DFT results

Task: estimate the PBEsol result for ordered Zr<sub>2</sub>Al<sub>0.5</sub>Ga<sub>0.5</sub> in I422, #97.
Answer: enthalpy of formation -0.42 eV atom⁻¹

Q: What does r²SCAN give for TiC in I4/mmm, #139?
A: The cell volume per atom is 10.1 Å³/atom.
Experiment gives TiC (Fm-3m) a volume of 10.13 Å³/atom (diffraction).

Q: What does r²SCAN give for Cu<sub>4</sub>TiTe<sub>4</sub> in I-42m, #121 (-0.75% uniaxial strain along [110])?
A: The cell volume per atom is 23.7 Å³/atom.

Q: What does HSE06 give for HfTi2O in Cmmm?
A: The K<sub>0</sub> is 166 GPa.